| Formula | Symmetry | Case | Functional | Result | measured |
|---|---|---|---|---|---|
| PbMgSSe | Pmm2 | - | PET-MAD-S 1.6 (machine-learned potential) | ΔEf -0.99 eV atom⁻¹ | - |
| YTlGe | Cmcm | - | MACE-MPA-0 (machine-learned potential) | lowest zone-center optical phonon frequency (negative if imaginary) 31.39 1/cm | - |
| h-BN | - | +3.38% shear deformation between [1-100] and [11-20] | PBE0@PBE | calculated direct gap Eg,dir 5.535 eV | BN (hexagonal layered, P63/mmc): smallest direct gap 6.36 eV (film, 300 K, photocurrent excitation spectroscopy) |
| CdF2 | - | isolated sheet | DFT (PBEsol) | calculated direct gap Eg,dir 3.821 eV | - |
| Sr2OCl2 | Cmmm | cell parameters taken from Sr2OBr2 | r2SCAN meta-GGA | mean nearest-neighbour distance 2.766 angstrom; mean distance d_avg of the 12 nearest atoms from the Cl site 3.427 angstrom | - |
| BiNbSe4 | P-6m2 | - | LDA (VWN) | DOS within ~0.2 eV of EF 0.853 states/eV per atom | - |
| Co2Ni2SiGe3 | Pm | uniaxial [010] strain of -3%, laterally clamped | DFT (PBEsol) | mean nearest-neighbour distance 2.283 angstrom; shortest Ni–neighbor distance in the first coordination shell 2.263 angstrom; distance from Ni to its farthest first-shell neighbor 2.808 angstrom | - |
| CsRbSn2I6 | P4/mmm | - | DFT (PBE) | calculated direct gap Eg,dir 0.465 eV | Cs0.5Rb0.5SnI3 (alloy, Pnma): band gap 1.5 eV (film, photoluminescence peak) |